DFT results

When magnesium metavanadate (C2/m, #12) (at 2 GPa) is calculated with DFT (PBEsol), the calculated electronic band gap is 2.50 eV.

When InGaPAs (R3m) (+2% biaxial strain in the (0001) plane, other dimensions held) is calculated with HSE06@PBE (remark: doubtful: a single step from semilocal orbitals may not be sound here), the calculated electronic band gap is 0.15 eV.

When hexagonal LiO (P63/mmc) (-0.8% uniaxial strain along [11-20]) is calculated with HSE06@PBE, the calculated electronic band gap is 4.20 eV. When unstrained LiO (P63/mmc) is measured, the optical gap is 3.0 eV (powder, 295 K, UV/Vis diffuse reflectance).

When Ca2ZnGe3H2 (Pm) (+1.6% biaxial strain in the (100) plane) is calculated with DFT (PBEsol), the calculated electronic band gap is 0.00 eV.